First-principles data

rhombohedral GeSb<sub>2</sub>Te<sub>4</sub> [R3m] was studied in LDA, where its volume equals 29.8 Å³ per atom.
Within PBEsol, a neutral Rh vacancy in Ru2RhNiAl4 [Pmm2] (32-atom cell, from the pure elements) is found to have a formation energy of 2.52 eV.
Within PBE, a film with its surfaces parallel to the (100) planes of Cu<sub>3</sub>Sb (approximately 9 Å thick, with Ag on the outermost Cu sites) is found to have a mean distance to the nearest neighbour of 2.693 Å, a height between the outermost atoms of 7.332 Å and a distance from a replaced site to the nearest atom of the rest of the film of 2.754 Å.
A sheet of GaS [R-3m] (2 layers) was studied in PBEsol+D3(BJ), where its cleavage energy equals 0.45 J/m².
A freestanding sheet of HfNI was studied in PBE, where its ionization energy equals 5.09 eV.
Cd2Hg2ZnS5 [Imm2] was studied in PBEsol, where its lattice constant a equals 4.057 Å, its lattice constant b equals 4.060 Å, its lattice constant c equals 28.98 Å, its density equals 5.926 g/cm³, its mean distance to the nearest neighbour equals 2.474 Å and its shortest distance between two atoms equals 2.359 Å.
The (0 0 1) facet of tetragonal VZrSi [P4/nmm] (d<sub>slab</sub> = 14.5 Å) was studied in PBE, where its work function equals 2.87 eV.
Within HSE06, a sheet of BN [Fmm2] (1 layer) is found to have a calculated band gap of 5.64 eV. Experimentally, BN (hexagonal, P63/mmc) has a band gap of 5.9 eV (monolayer, 298 K, approximate value).
A neutral Mn-on-Co antisite in MnCoNi6 [P4/mmm] (32-atom cell) was studied in r2SCAN, where its density of states within about 0.4 eV of the Fermi level equals 0.725 states/eV per atom, its spin polarisation near the Fermi level equals -56.88 %, its net spin moment of the cell equals 41.68 μB and its largest spin moment on one atom equals 3.615 μB.
Within MACE-MPA-0 (machine-learned potential), the (1 0 0) facet of orthorhombic PdCo<sub>2</sub>Fe<sub>3</sub> [Cmmm] (d<sub>slab</sub> = 8.0 Å) is found to have a surface energy of 1.89 J/m².
triclinic ordered Si<sub>0.75</sub>Ge<sub>2.25</sub>N<sub>4</sub> [P1] was studied in PET-OMat-S (machine-learned potential) (remark: doubtful: the cell isn't fully relaxed), where its bulk modulus equals 174 GPa.
Within optB88-vdW, a film with its surfaces parallel to the (001) planes of Hf<sub>3</sub>C<sub>2</sub>N (thickness ≈ 14 Å) is found to have a work function of 3.20 eV.
Within r2SCAN, an In substitutional on Ca (InCa) in tetragonal MnCaF<sub>4</sub> [I4/mcm] (substituted fraction x = 1/4) is found to have a net spin moment of the cell of 19 μB and a largest spin moment on one atom of 4.197 μB.
Within PET-OMat-S (machine-learned potential), the (0 0 1) facet of bcc Fe [Im-3m] (d<sub>slab</sub> = 11.3 Å) is found to have a surface energy of 2.67 J/m². In experiments on Fe (δ, Im-3m), the mean surface energy is 2.08 J/m² (at the melting point).
Within RPBE, the (11-20) facet of layered hexagonal AlN (d<sub>slab</sub> = 9.9 Å) is found to have a calculated smallest direct gap of 2.111 eV. In experiments on AlN (F-43m), the smallest direct gap is 5.93 eV (film, spectroscopic ellipsometry).
A neutral Cd vacancy (VCd) (next to 3 As, 3 Cd and 1 P) in trigonal Cd<sub>2</sub>MgPAs [P3m1] (supercell size: 30 atoms) was studied in WC (remark: doubtful), where its net spin moment of the cell equals 0.017 μB.
Within PBEsol, the (1 0 0) facet of orthorhombic CdPt<sub>2</sub>Sr<sub>2</sub> [Immm] (d<sub>slab</sub> = 9.1 Å) is found to have a mean distance to the nearest neighbour of 2.789 Å, a distance between the film's outermost nuclei of 7.071 Å and a shortest distance between two atoms of 2.593 Å.
cubic Ir<sub>3</sub>Ni [Pm-3m] was studied in rSCAN (remark: doubtful), where its energy of mixing from Ir and Ni in the Fm-3m structure equals 72.89 meV/atom.
Within Stillinger-Weber (force field), tetragonal ordered CdS<sub>0.5</sub>Se<sub>0.5</sub> [P-4m2] is found to have a volume of 26.2 Å³ per atom.
The (1 0 0) facet of orthorhombic ordered In<sub>0.4</sub>Al<sub>0.6</sub>P [Imm2] (d<sub>slab</sub> = 4.0 Å) was studied in PET-OMat-S (machine-learned potential), where its surface energy equals 0.61 J/m².
Within PBEsol, a neutral W vacancy (site 3 of 3) in W3MoO12 [P4] (32-atom cell) is found to have a largest spin moment on one atom of 0.215 μB.
Within PBE+D3(BJ), a freestanding sheet of monoclinic ordered WS<sub>1.5</sub>Se<sub>0.5</sub> [Cm] (1 ML) (remark: doubtful) is found to have an ionization energy of 5.72 eV.
Within PBEsol, the (1 0 0) facet of tetragonal NbTiO<sub>4</sub> [I-4m2] (d<sub>slab</sub> = 7.8 Å) is found to have a density of states within about 0.2 eV of the Fermi level of 0.184 states/eV per atom and a largest spin moment on one atom of 0.000 μB.
Within PBE, a Ge substitutional on As (GeAs) in trigonal Ga<sub>3</sub>AsSb<sub>2</sub> [P3m1] (substituted fraction x = 1/4) is found to have a lattice constant a of 4.283 Å, a lattice constant c of 10.54 Å, a mean distance from the doped site to its 4 nearest neighbours of 2.506 Å and a change in volume per atom of -0.177 %.